C6H22Cl4N2Sn (P-1): theory against experiment

Volume
- calculated, r2SCAN+D3(BJ): 10.32 Å³/atom
- calculated, r2SCAN+rVV10: 10.24 Å³/atom
- calculated, rVV10: 10.39 Å³/atom
- calculated, PET-MAD-S 1.6+D3(BJ) (machine-learned potential): 10.31 Å³/atom
- expt.: 10.92 Å³/atom (297 K, diffraction)